First-principles data

Al5P2As2Sb (Cm), (0 1 0) slab, 4.0-Å-thick slab
functional: HSE
computed Eg (direct): 2.772 eV

Pb2SSe (P4/nmm), (1 0 0) slab, 13.0-Å-thick slab
functional: HSE03
computed Eg (direct): 1.399 eV
expt.: bulk PbS0.5Se0.5 (alloy, Fm-3m): band gap 0.33 eV (300 K)